DFT results

ErSc3O6 (I212121) / DFT (r2SCAN) (remark: without LO-TO splitting) / highest optical phonon frequency at Γ: 655 cm⁻¹
Ra2LaI2Br5 (P21/m) / r2SCAN+rVV10 (remark: without LO-TO splitting) / highest optical phonon frequency at Γ: 152 cm⁻¹
CuEr₃S₇Si (No. 173) / r2SCAN+rVV10 (remark: without LO-TO splitting) / highest optical phonon frequency at Γ: 566 cm⁻¹
BBiF₆ (No. 8) / r2SCAN+rVV10 (remark: without LO-TO splitting) / highest optical phonon frequency at Γ: 1154 cm⁻¹
Au₅HgKS₄ (No. 10) / DFT (r2SCAN) (remark: without LO-TO splitting) / highest optical phonon frequency at Γ: 348 cm⁻¹
Br₃GeLi (No. 148) / r2SCAN+rVV10 (remark: without LO-TO splitting) / highest optical phonon frequency at Γ: 244 cm⁻¹
elpasolite Cl₆Cs₂LaLi (No. 225) / r2SCAN+rVV10 (remark: without LO-TO splitting) / highest optical phonon frequency at Γ: 284 cm⁻¹
I₂Pb (No. 164) / DFT-LDA (remark: without LO-TO splitting) / highest optical phonon frequency at Γ: 116 cm⁻¹ [experimental value: I2Pb (layered hexagonal, P-3m1): highest zone-centre phonon = 94.1 cm⁻¹ (film, 300 K, Raman)]